Compound  Space group  System  Method  Average volume per atom [A^3/atom]  experiment
delafossite ScAgO2  R-3m  -  B3PW91  14.0  -
IrSn$_2$  #140  -  MACE-MPA-0 (machine-learned potential)  20.2  IrSn2 (Fm-3m): volume = 21.22 Å³/atom (diffraction)
Mo2Ni  I4/mcm  -  EAM (force field)  14.2  -
CH$_3$F  #14  -  rVV10  8.8  -
rock-salt thallium chloride  -  under biaxial strain of -1% in the (110) plane  GAM  35.8  unstrained TlCl (Pm-3m): volume = 29.68 Å³/atom (diffraction)
Sr$_2$Au$_3$AlGe$_4$  #115  -  DFT (r2SCAN)  21.2  -
TiCoGe  #189  5 GPa  DFT (PBEsol)  12.9  -
Pt$_2$CuAl  #10  -1% uniaxial deformation along [001]  MACE-MPA-0 (machine-learned potential)  14.4  -